Calculated properties

PET-OMat-S (machine-learned potential) run on HgCsSbSe₃ (Cmc2₁) finished: cell volume per atom = 34.2 Å^3/atom
SevenNet-l3i5 (machine-learned potential) run on Sn₂Ni₃Sb₂ (C2/m) finished: cell volume per atom = 18.7 Å^3/atom
MACE-MPA-0+D3(BJ) (machine-learned potential) run on ordered In₀.₇₅Ga₀.₂₅Se (Pm) finished: cell volume per atom = 28.8 Å^3/atom
PET-MAD-S 1.6+D3(BJ) (machine-learned potential) run on Ti3F6Br2Cl4 (C2/m) finished: cell volume per atom = 23.2 Å^3/atom
Stillinger-Weber (force field) run on Hg2ZnTe3 (Imm2) finished: cell volume per atom = 31.8 Å^3/atom
MACE-MPA-0 (machine-learned potential) run on ordered Ge₀.₅Si₀.₅O₂ (P2₁) finished: cell volume per atom = 15.9 Å^3/atom
PET-OMat-S+D3(BJ) (machine-learned potential) run on GaIn₅Se₅S (Cm) finished: cell volume per atom = 28.1 Å^3/atom
PBEsol run on Al₃YP₄ (Cm) finished: cell volume per atom = 22.7 Å^3/atom
PBEsol run on cubic CdF₂ finished: cell volume per atom = 13.0 Å^3/atom; vs experimental value: volume = 13.03 Å³/atom (diffraction)
MACE-MPA-0 (machine-learned potential) run on Sb₃AlGa₂P₂As₄ (Cm) finished: cell volume per atom = 24.7 Å^3/atom
PET-MAD-S 1.6+D3(BJ) (machine-learned potential) run on CuAu-type In₀.₅Ga₀.₅P finished: cell volume per atom = 22.5 Å^3/atom
PBEsol run on Ti₄CaSrBa₂O₁₂ (I4/mmm) finished: cell volume per atom = 12.1 Å^3/atom
r2SCAN+D3(BJ) run on HfSSe (C2/m) finished: cell volume per atom = 23.8 Å^3/atom
SevenNet-l3i5 (machine-learned potential) run on MoSi2-type Hf2Cu (I4/mmm) finished: cell volume per atom = 18.7 Å^3/atom; vs experimental value: volume = 18.64 Å³/atom (diffraction)
SevenNet-0 (machine-learned potential) run on CdMgSi₂As₄ (I4̄) finished: cell volume per atom = 24.6 Å^3/atom
PBEsol run on fluorite-type CoSi₂ finished: cell volume per atom = 12.5 Å^3/atom; vs experimental value: volume = 12.87 Å³/atom (diffraction)